Computed values

crystal, symmetry, case, theory, remark, result, expt.
WSnO5, Amm2, -, HSE06, -, calculated direct band gap 1.753 eV; mh* (harmonic average over directions) 2.093 m_e, -
Pd5AgTa4, Cmmm, -, r2SCAN, -, "density 14.07 g/cc; average nearest-neighbor distance ⟨dNN⟩ 2.781 Å; lattice parameter a 4.004 Å; lattice parameter b 20.15 Å; c lattice constant 3.990 Å; ⟨dNN⟩ (Ag site, 12-fold coordination) 2.873 Å", -
AlPtRuMn, F-43m, -, WC, -, magnetic moment per atom 1.00 μB/atom, -
Mo2BaO4, I41/amd, constrained to the CaMo2O4 lattice, HSE06, -, magnetic moment per atom 0.00 μB/atom, -
SnCuNi2, P63/mmc, -, r2SCAN, -, calculated Eg 0.00 eV, -
strontium aluminate (SrAl2O4), Ama2, -, HSE06, doubtful: it includes the strain energy of another functional's geometry, ΔHf -3.20 eV atom⁻¹, "SrAl2O4 (P21): formation enthalpy = -2325 kJ/mol (298 K, Barin's thermochemical tables)"
SrHgSi, P63/mmc, +2.4% uniaxial strain along [0001], LDA, -, strain energy 1.792 meV/atom, -
HfSn2SiO8, C2/m, -, PBEsol, -, mean atomic volume 11.0 A^3/atom, -
ZnMg2S3, P-3m1, constrained to the Mg2ZnSe3 lattice, GW (G0W0@HSE06), -, calculated Eg 2.94 eV, -
Pt3S5O, R3, -, rVV10, -, K0 55 GPa, -
TiNbGe, I4/mmm, -, r2SCAN, -, mean atomic volume 16.4 A^3/atom, -
manganese(II) oxide (MnO), P63mc, constrained to the CdO lattice, HISS, -, magnetic moment per atom 2.50 μB/atom, -
OsLiF6, P312, -, PBEsol, -, magnetic moment per atom 0.38 μB/atom, -
Mn2SrH6, P6/mmm, -, PBEsol+DMFT, -, long-time d-shell moment in the paramagnet (maximum over sites) 3.297 Bohr magnetons; largest instantaneous d-shell magnetic moment 3.513 Bohr magnetons, -
ZrScN2, P4/mmm, -0.5% [110] uniaxial strain, PET-OMAD-S (machine-learned potential), without LO-TO splitting, highest-frequency Γ mode without LO–TO splitting 548 cm⁻¹, -
CoPdAs, F-43m, on the lattice of RuPdAs, PBEsol, -, magnetic moment per atom 0.02 μB/atom, -
MgSnSbBi, R3m, -, r2SCAN, -, "density 5.452 g/cc; average nearest-neighbor distance ⟨dNN⟩ 2.830 Å; lattice parameter a 4.704 Å; c lattice constant 22.60 Å; ⟨dNN⟩ (Mg site, 4-fold coordination) 2.812 Å", -
Sc2SeO, R-3m, -, PBEsol, -, ΔHf -2.24 eV atom⁻¹, -
AgNCO, Cmcm, +0.8% biaxial strain in the (010) plane, r²SCAN+D3(BJ), -, lowest ω_opt(Γ) (< 0 if imaginary) 22.94 cm⁻¹, -
PbZnK2O4, P2/m, -, EV93, -, mh* (harmonic average over directions) 1.546 m_e, -
Co2W, Fd-3m, -, PBEsol, -, ΔHf -0.03 eV atom⁻¹, -
PdTlRbF3Br, Pm, under biaxial strain of +1% in the (001) plane, GW (G0W0@HSE06), -, calculated Eg 4.89 eV, -
MgInAlO4, Imma, -, r²SCAN+D3(BJ), -, mean atomic volume 11.0 A^3/atom, -
Ag4Cl3Br, I-42m, -0.75% uniaxial strain along [001], PBEsol, without LO-TO splitting, highest-frequency Γ mode without LO–TO splitting 201 cm⁻¹, -
Zn5CdCaSe7, R3m, -, PBEsol, -, mh* (harmonic average over directions) 0.455 m_e, -
SrCaGe2Se4, P2/m, +2.4% biaxial strain in the (001) plane, r2SCAN, -, strain energy 7.707 meV/atom; mean in-plane stress σ∥ (positive = tensile) 1.944 GPa, -
ordered In0.5Al0.25Ga0.25P0.75As0.25, Cm, under biaxial strain of -1% in the (010) plane, r2SCAN, -, lowest ω_opt(Γ) (< 0 if imaginary) 66.37 cm⁻¹; mean electronic dielectric constant ε∞ 9.301; isotropically averaged refractive index n(λ → ∞) 3.050, -
MnCuAl2, P4/mmm, -, PET-OMat-S (machine-learned potential), doubtful: it relaxed to a cell whose proportions differ from the given one's by over 8%; without LO-TO splitting, highest-frequency Γ mode without LO–TO splitting 362 cm⁻¹, -
ZnPd2Pt2, Immm, -, PET-OMat-S (machine-learned potential), -, G_VRH 48.39 GPa; VRH-averaged elastic modulus E 133.2 GPa; Hill-averaged Poisson ratio 0.377; longitudinal sound velocity vl (polycrystalline) 4.086 km/s; polycrystalline transverse sound velocity 1.817 km/s; Debye temperature ΘD from the average sound velocity 246.7 K, -
CoRuAu2, I-4m2, on the lattice of RuRhAu2, PBEsol, -, lowest ω_opt(Γ) (< 0 if imaginary) 88.70 cm⁻¹, -
Ba2NI, R-3m, -, SG4, -, lowest ω_opt(Γ) (< 0 if imaginary) 47.91 cm⁻¹, -
ordered Zn0.75Mg0.25, P63/mmc, constrained to the Zn3Al lattice, PBEsol, -, DOS within ~0.2 eV of EF 0.305 states/eV per atom, -